First-principles data

When MgIn2ZnSn2 in Ibam, #72 is calculated with hybrid DFT (HSE06) (remark: doubtful: it includes the strain energy of another functional's geometry), the E_f is 0.01 eV per atom.
We ran DFT (PBEsol) on U2Pt2Sn in P4/mbm, #127 and found that its E_f is -0.45 eV per atom.
We ran hybrid DFT (HSE06) on Ti2Te3 in C2/m, #12 (remark: doubtful: it includes the strain energy of another functional's geometry) and found that its E_f is -0.80 eV per atom.
We ran DFT (LDA) on CaPd4Ga6 in P-6m2, #187 and found that its E_f is -0.63 eV per atom.
When TaNb5W4Mo4 in Amm2, #38 is calculated with hybrid DFT (HSE06), the E_f is -0.06 eV per atom.
When TaRu3Si2 in P4/mmm, #123 is calculated with hybrid DFT (HSE06) (remark: doubtful: it includes the strain energy of another functional's geometry), the E_f is -0.73 eV per atom.
When Ag2Al2STe3 in C2 is calculated with hybrid DFT (HSE06), the E_f is -0.57 eV per atom.
We ran PET-OMAD-S (machine-learned potential) on Ta3Mo in I4/mmm, #139 and found that its E_f is -0.07 eV per atom.
We ran SevenNet-l3i5 (machine-learned potential) on Mn6AlGa2B6 in C2/m, #12 and found that its E_f is -0.43 eV per atom.
When HfPtZn in Cmcm, #63 is calculated with DFT (r2SCAN), the E_f is -0.92 eV per atom.
We ran DFT (PBEsol) on Cs4RhO4 in I4/m, #87 (remark: not the ground state) and found that its E_f is -1.16 eV per atom.
When Ba2PtAl2 in R-3m is calculated with DFT (PBEsol), the E_f is -0.57 eV per atom.
We ran r2SCAN-L on MnAl2Ge in Cmcm (remark: doubtful: it includes the strain energy of another functional's geometry) and found that its E_f is -0.17 eV per atom.
We ran PET-OMat-S (machine-learned potential) on Cu2CdSiS3Se in Cm, #8 and found that its E_f is -0.48 eV per atom.
When SrTe3 in P-421m, #113 is calculated with vdW-DF3-opt1 (remark: doubtful: it includes the strain energy of another functional's geometry), the E_f is -0.86 eV per atom.
When Ba8Cu3Au3Zn2 in Fmm2, #42 is calculated with DFT (LDA) (remark: doubtful: it includes the strain energy of another functional's geometry), the E_f is -0.29 eV per atom.
We ran MACE-MPA-0 (machine-learned potential) on calcium nitride bromide in R-3m, #166 and found that its E_f is -1.50 eV per atom.
When a freestanding sheet of MoReS2Se2 in Pm, #6 (1 ML) is calculated with r2SCAN+D3(BJ), the E_f is -0.51 eV per atom.
When TiHf5Zr3 in P-62m, #189 is calculated with PET-OMAD-S (machine-learned potential), the E_f is 0.03 eV per atom.
We ran MACE-MPA-0 (machine-learned potential) on Co3Pd in Pm-3m and found that its E_f is 0.07 eV per atom.
When Hf2C in R-3m is calculated with mBEEF (remark: doubtful: it includes the strain energy of another functional's geometry), the E_f is -0.73 eV per atom.
We ran r2SCAN+rVV10 on Hg3ZnSe2Te2 in R3m, #160 (remark: doubtful: it includes the strain energy of another functional's geometry) and found that its E_f is -0.26 eV per atom.
When RuIrO4 in I41md is calculated with MS-B86bl (remark: doubtful: it includes the strain energy of another functional's geometry), the E_f is -0.72 eV per atom.
When A15 Mo3Si in Pm-3n is calculated with AM05, the E_f is -0.40 eV per atom. Measurements on Mo3Si (Pm-3n) find a formation enthalpy of -125.2 kJ/mol (298 K, combustion calorimetry).
When Ag7In3 in C2/m, #12 is calculated with BEEF-vdW (remark: doubtful: it includes the strain energy of another functional's geometry), the E_f is 0.01 eV per atom.
We ran SG4 on UMoC2 in Pnma, #62 (remark: doubtful: it includes the strain energy of another functional's geometry) and found that its E_f is -0.36 eV per atom.
We ran DFT (r2SCAN) on Ag2BiSbF8 in I4/mmm, #139 and found that its E_f is -2.05 eV per atom.
We ran rSCAN on Zn2Ge2AsSb3 in C2 (remark: doubtful: it includes the strain energy of another functional's geometry) and found that its E_f is -0.08 eV per atom.
When Cd2Hg2Mg3Zn3Se10 in Pm is calculated with DFT (PBEsol), the E_f is -0.69 eV per atom.
When MnFe4Co2 in Fmm2 is calculated with MACE-MPA-0 (machine-learned potential), the E_f is 0.02 eV per atom.
When InGaTe3 in Cc, #9 is calculated with SCAN+rVV10 (remark: doubtful: it includes the strain energy of another functional's geometry), the E_f is -0.31 eV per atom.
When Ca3Mg4La in P4/mmm, #123 is calculated with MACE-MPA-0 (machine-learned potential), the E_f is -0.09 eV per atom.